Simulation summary

We ran revPBE on Ba3InS4Cl [I4/mcm] and found that its cell volume per atom is 29.9 A^3/atom. Experiment gives Ba3InS4Cl (I4/mcm) a volume of 27.93 Å³/atom (296 K, diffraction).
We ran r2SCAN+D4 on Fe$_{2}$O$_{4}$Yb [No. 166] and found that its cell volume per atom is 12.1 A^3/atom. When it is measured, the volume is 12.33 Å³/atom (diffraction).
We ran r2SCAN+D4 on gillespite I (BaFeO$_{10}$Si$_{4}$) and found that its cell volume per atom is 14.2 A^3/atom. In experiments on it, the volume is 14.19 Å³/atom (diffraction).
When Ag$_{2}$NbP$_{2}$S$_{8}$ [No. 62] is calculated with r2SCANh, the cell volume per atom is 21.6 A^3/atom. When it is measured, the volume is 20.92 Å³/atom (diffraction).
We ran r2SCAN+rVV10 on orthorhombic PdS$_{2}$ and found that its cell volume per atom is 19.1 A^3/atom. Measurements on it find a volume of 18.99 Å³/atom (diffraction).
When Ba$_{3}$Er$_{2}$P$_{4}$S$_{16}$ [No. 60] is calculated with r2SCANh, the cell volume per atom is 25.1 A^3/atom. Experiment gives Ba3Er2P4S16 (Pbcn) a volume of 24.56 Å³/atom (293 K, diffraction).
When CuAl2-type BMn$_{2}$ is calculated with r²SCAN, the cell volume per atom is 9.2 A^3/atom. In experiments on BMn2 (I4/mcm), the volume is 9.29 Å³/atom (diffraction).
When natalyite (NaO$_{6}$Si$_{2}$V) is calculated with r²SCAN, the cell volume per atom is 10.7 A^3/atom. When it is measured, the volume is 10.67 Å³/atom (296 K, diffraction).